Sr₂Pt₃AuGa₄ (space group P-4m2, #115) / DFT (LDA) (remark: doubtful: it includes the strain energy of another functional's geometry) / ΔEf -0.79 eV atom⁻¹
GaAlN2 (space group Pca21) / GLLB-SC / harmonic average of the effective mass of holes over crystal directions 0.689 m₀
Rb2InAsBr6 (space group R-3) / DFT-HSE06 / mass per unit volume 3.808 g cm⁻³ / mean nearest-neighbor separation 2.888 Å / length of lattice vector a 8.134 Å / lattice parameter c 19.18 Å / mean distance d_avg of the 6 nearest atoms from the As site 2.660 Å
AgSn₂Se₃ (space group C2/c, #15) / DFT-PBEsol / DOS near EF (about ±0.4 eV) 0.368 states/eV per atom / total energy with respect to the Immm-ordered phase 7.554 meV per atom
MgNiPt₃S₅O₃ (space group Cm, #8) / r2SCAN+rVV10 / DOS near EF (about ±0.4 eV) 0.382 states/eV per atom
C₇H₄Cl₂Se (space group P2₁/m, #11) / r2SCAN+D3(BJ)-ATM / V/N 13.6 Å³/atom
Ga₆InP₆Sb (space group R3m, #160) / DFT-PBEsol / V/N 22.0 Å³/atom
Nb5Cu (space group P4/mmm) / DFT-PBEsol / bulk modulus K 182 GPa
chrysene (C₁₈H₁₂) / HSE06+D3 / calculated smallest valence-to-conduction band gap at the same k-point 3.295 eV [measured: optical gap 3.3 eV (20 K, transmission EELS)]
Pb5HgS6 (space group C2/m), -0.8% biaxial strain in the (001) plane / DFT-HSE06 / V/N 25.5 Å³/atom
Sr2MnWO6 (space group P21/c), +1.6% biaxial strain in the (100) plane / r2SCAN+rVV10 (remark: not the ground state) / calculated band-gap energy 0.90 eV
UCoGa5 (space group P4/mmm), +1% biaxial strain in the (001) plane / TM / DOS near EF (about ±0.2 eV) 0.516 states/eV per atom